Simulation summary

Task: estimate the vdW-DF3-opt2 result for Cs3RbPd2Te4 (space group C2, #5).
Answer: calculated bandgap energy 0.67 eV

Task: estimate the N12 result for Pb3Sn3S4Se2 (space group P3m1, #156).
Answer: formation enthalpy -0.40 eV/atom

Q: What does PBEsol give for Mo2GaC (space group R3m, #160)?
A: The lowest optical-branch frequency at the BZ center (negative for an imaginary mode) is 117.8 cm^-1, the phonon-limited basal-plane resistivity at 300 K is 13.63 uOhm cm, the phonon resistivity ρ_ph parallel to c at T = 300 K is 39.41 uOhm cm, the electron-phonon coupling parameter is 0.425 and the electron mean free path at 300 K is 6.633 nm.

Task: estimate the HSE06 result for TiSiS4 (space group I41/amd, #141).
Answer: calculated bandgap energy 1.72 eV

Task: estimate the PBEsol result for MgZnSn2O6 (space group R3).
Answer: formation enthalpy -1.87 eV/atom

Q: What does PBEsol give for Sc2Cu2GeSn (space group P3m1, #156) (remark: doubtful)?
A: The phonon-limited basal-plane resistivity at 300 K is 16.99 uOhm cm, the phonon resistivity ρ_ph parallel to c at T = 300 K is 49.20 uOhm cm, the electron-phonon coupling parameter is 0.077 and the electron mean free path at 300 K is 24.44 nm.

Task: estimate the PET-OMat-S (machine-learned potential) result for Zr2TaNbGe2 (space group Immm, #71).
Answer: Voigt–Reuss–Hill shear modulus 63.25 GPa, Young's modulus E in the Hill approximation 165.9 GPa, ν (Hill average) 0.312, polycrystalline P-wave velocity 5.112 km s⁻¹, v_t (polycrystal) 2.673 km s⁻¹ and θ_D^el 334.8 K

Q: What does PET-OMAD-S (machine-learned potential) give for KIrS2 (space group P63/mmc, #194)?
A: The formation enthalpy is -0.78 eV/atom.

Task: estimate the LDA result for D019 Fe3Ga (space group P63/mmc, #194).
Answer: atomic volume 11.0 Å3/atom
Experimentally, Fe3Ga (Pm-3m) has a volume of 12.45 Å³/atom (diffraction).

Q: What does r2SCAN give for Sr2AuBi (space group Fm-3m, #225)?
A: The calculated density is 7.622 g/cc, the mean distance to the closest neighbouring atom is 3.452 angstrom, the a is 7.971 angstrom and the average distance from the Bi site to its 8 nearest neighbors is 3.452 angstrom.

Q: What does r2SCAN give for FrPtClF5 (space group Cm)?
A: The atomic volume is 21.1 Å3/atom.

Task: estimate the PBEsol result for TiAgAl5 (space group P4/mmm, #123).
Answer: formation enthalpy -0.13 eV/atom

Task: estimate the r2SCAN+rVV10 result for Y3NiAg2 (space group C2/m, #12).
Answer: density of states N(E) averaged over approximately E_F ± 0.4 eV 0.654 states/eV per atom

Q: What does TPSS give for SrAu2Sn2 (space group P21/m, #11) (remark: doubtful: it includes the strain energy of another functional's geometry)?
A: The formation enthalpy is -0.56 eV/atom.

Task: estimate the PET-OMat-S (machine-learned potential) result for SrCaZnBiAs (space group Cmc21, #36).
Answer: Voigt–Reuss–Hill shear modulus 25.07 GPa, Young's modulus E in the Hill approximation 61.77 GPa, maximum zone-centre vibrational frequency of the computational cell 232.0 cm^-1, excess enthalpy over a mechanical mixture of Cmc21 SrCaZnAs2 and Cmc21 SrCaZnBi2 4.551 meV/atom, ν (Hill average) 0.232 and polycrystalline P-wave velocity 3.605 km s⁻¹

Q: What does HSE06+D3 give for LaHBrI (space group R3m) (at 2 GPa)?
A: The calculated bandgap energy is 4.30 eV.